As2SeS2, two-dimensional (2D) nanosheet, +2% biaxial strain in its plane
functional: r²SCAN
ionization potential: 6.07 eV

LaAlO3 (P3m1)
functional: SevenNet-l3i5+D3(BJ) (machine-learned potential)
atomic volume: 13.3 A^3/atom
measured: LaAlO3 (Pm-3m): volume = 11.11 Å³/atom (diffraction)